Calculated properties

With PET-OMat-S (machine-learned potential), we obtain for AcRuCoO6 (P312) a volume of 13.4 Å³ per atom.

Calculations on HfZrC2 (P-6m2) with r²SCAN yield a density of 9.562 g/cm³, a mean distance to the nearest neighbour of 2.329 Å, a lattice constant a of 3.309 Å and a lattice constant c of 21.52 Å.

With r²SCAN, we obtain for Hg$_{3}$SeTe$_{2}$ (Cc) a mean distance from the Hg site to its 4 nearest neighbours of 2.794 Å.

Calculations on Hf$_{2}$Zr$_{2}$Se$_{7}$Te (Pm) (+0.75% [100] uniaxial strain) with rev-vdW-DF2 yield a volume of 25.8 Å³ per atom.

Calculations on Ni$_{2}$InCuSn$_{4}$ (P-3m1) with LAK yield a density of states within about 0.2 eV of the Fermi level of 0.394 states/eV per atom.

Calculations on Ca$_{4}$TiN$_{4}$ (P-1) (-3% [001] uniaxial strain) with HSE06 yield a computed band gap of 2.54 eV.

With LAK, we obtain for LaYAl$_{2}$O$_{6}$ (Imm2) (under 3 GPa) a mean electron mass of 0.76 electron masses.

With r²SCAN-L, we obtain for TaCr$_{2}$B$_{4}$ (Immm) a computed band gap of 0.00 eV.

Calculations on Ca$_{2}$ZrS$_{2}$Se$_{2}$ (I4/mmm) (under 2 GPa) with HSE06 yield a computed smallest direct gap of 0.778 eV.

Calculations on TaCo2 (Cmcm) with r²SCAN yield an energy of formation of -0.02 eV per atom.

Calculations on Sc$_{4}$PdPt$_{2}$Ga (R-3m) (-0.75% [0001] uniaxial strain) with SevenNet-0 (machine-learned potential) yield a volume of 18.4 Å³ per atom.

With PBEsol+DMFT, we obtain for RhNiZnGa (F-43m) a largest lasting moment of a d shell in the paramagnet of 0.078 μB, a largest instantaneous moment of a d shell of 1.103 μB and a mass enhancement of the quasiparticles of 1.217.

With HSE06, we obtain for La$_{3}$Pt$_{2}$CuIn$_{3}$ (P-62m) (+3% shear deformation between [0001] and [1-100]) a computed band gap of 0.00 eV.

With PET-OMat-S (machine-learned potential), we obtain for wurtzite zinc monosulfide an elastic constant C44 of 30.06 GPa, a Poisson's ratio (Hill average) of 0.294, a longitudinal speed of sound in a polycrystal of 5.468 km/s, a transverse speed of sound in a polycrystal of 2.951 km/s and an elastic Debye temperature of 359.9 K. In the lab, it shows a C44 of 28 GPa (single crystal, ultrasonic) and a Poisson's ratio of 0.31 (single crystal). In the lab, ZnS (F-43m) shows a transverse speed of sound of 2.78 km/s (from the shear modulus and density). In the lab, ZnS (sphalerite, F-43m) shows a longitudinal speed of sound of 5.38 km/s. In the lab, ZnS (β (cubic), F-43m) shows a Debye temperature of 340 K (single crystal).

With HSE06@PBE, we obtain for an atomically thin sheet of AgP$_{2}$BiSe$_{6}$ a computed band gap of 2.36 eV.

Calculations on Mg$_{2}$RuCu (P4/mmm) (ε$_{biax}$ = +1% in the (110) plane) with HISS yield a volume of 15.0 Å³ per atom.